{"formula": "MoCuZn2", "sg": "P4/mmm", "case": "spin-orbit: if heavy", "xc": "anisotropic Eliashberg theory in r2SCAN", "anisotropic Eliashberg Tc with the r2SCAN functional (incl. SOC correction, if any) [K]": 0.0}
{"formula": "dicalcium lead tetraoxide", "sg": "Pbam", "lab value": "volume 13.73 Å³/atom (diffraction)", "xc": "r²SCAN", "V/N [A^3/atom]": 13.8}
{"formula": "Nd6NpO12", "sg": "R-3", "xc": "r²SCAN", "ΔE_f [eV atom⁻¹]": -3.62}
{"formula": "rutile germanium(IV) oxide", "sg": "P42/mnm", "lab value": "band gap 4.68 eV (rutile, 10 K, optical absorption), band gap 4.6 eV (rutile, single crystal, spectroscopic ellipsometry), density 6.3 g/cm³ (tetragonal)", "xc": "HSE", "calculated E_g^dir [eV]": 3.82, "calculated band gap including spin-orbit coupling [eV]": 3.82, "mass density [g/cm3]": 6.25, "energy relative to the most stable decomposition products [meV atom⁻¹]": -457}
{"formula": "Hf2CS MAX phase", "sg": "P63/mmc", "xc": "a calculation of the electrons' pair interaction (RPA screening on LDA's bands)", "electron-electron repulsion parameter μ": 0.10}
{"formula": "La2NiZn", "sg": "P21/m", "xc": "r2SCAN, harmonic", "softest optical mode frequency at the Γ point (r2SCAN, negative for an unstable mode) [cm^-1]": 49, "largest vibrational wavenumber at the Brillouin-zone centre (r2SCAN, LO shift omitted) [cm^-1]": 167, "lowest r2SCAN phonon frequency at zone-boundary points q = G/2 (negative if imaginary) [cm^-1]": 20, "most negative vibrational frequency with the r2SCAN meta-GGA (0 if all frequencies are real) [cm^-1]": 0, "highest lattice vibrational frequency from the r2SCAN meta-GGA [cm^-1]": 173, "r²SCAN mean phonon frequency [cm^-1]": 101}
{"formula": "LiGaS2", "sg": "Pna21", "xc": "derived from AMSET without the carriers' screening of phonons (r2SCAN's bands fitted to HSE06's, with spin-orbit coupling), and from the phonons' Boltzmann equation (r2SCAN)", "peak n-type ZT at 600 K with the lattice thermal conductivity scaled from 300 K": 0.0269}
{"formula": "VNi2P3", "sg": "Pnma", "xc": "r²SCAN", "ΔE_f [eV atom⁻¹]": -0.54}